Q: What does r²SCAN give for Li6BBiN2 [#65]?
A: The volume is 13.4 Å³ per atom.

Q: What does r2SCAN+U give for FeCuLuBaO5 [#99]?
A: The volume is 12.7 Å³ per atom.
When FeCuLuBaO5 (P4mm) is measured, the volume is 12.58 Å³/atom (diffraction).